Simulation summary

[rev-vdW-DF2] ZrSe3 [P21/m], -0.75% uniaxial strain along [100]: volume per atom = 24 Å^3/atom; vs experiment: unstrained ZrSe3 (P21/m): volume 23.89 Å³/atom (diffraction)
[MACE-MPA-0 (machine-learned potential)] In2ZnSnO4 [#164] (remark: doubtful: it relaxed to a cell whose proportions differ from the given one's by over 8%): volume per atom = 18 Å^3/atom
[r²SCAN] ordered Hf0.25Ti0.75O2 [#3], +2% biaxial strain parallel to (001): volume per atom = 11 Å^3/atom
[CHGNet 0.3.0 (machine-learned potential)] Ta2TiC3 [#12], ε_[100] = -3%, uniaxial: volume per atom = 11 Å^3/atom